Simulation summary

bcc Ag; PBEsol; cell volume per atom 16.8 Å³ per atom; vs measured: Ag (Fm-3m): volume = 17.05 Å³/atom (293 K, diffraction)
C15 TiCo2, -3% [001] uniaxial strain; EAM (force field); cell volume per atom 13.0 Å³ per atom; vs measured: unstrained TiCo2 (Fd-3m): volume = 12.55 Å³/atom (diffraction)
ZnCuS2 (space group P4/nmm), at 2 GPa; rev-vdW-DF2; calculated band-gap energy 0.00 eV
ordered Ta0.5Nb0.5C (space group R-3m); PBEsol; E_form -0.67 eV per atom
CoMo2 (space group Fmmm); PBEsol; cell volume per atom 13.5 Å³ per atom
ordered AlP0.25As0.5Sb0.25 (space group Pmm2); PBEsol (remark: doubtful); harmonic mean of the directional hole effective masses 0.244 m_0
2H-WTe2 (space group P63/mmc), -0.75% [1-100] uniaxial strain; rVV10; elastic strain energy 0.535 meV/atom; uniaxial stress (+ tensile, − compressive) -0.867 GPa
CdZnGe2O6 (space group R3); MACE-MPA-0 (machine-learned potential) (remark: without LO-TO splitting); highest Γ-point phonon frequency 648 cm^-1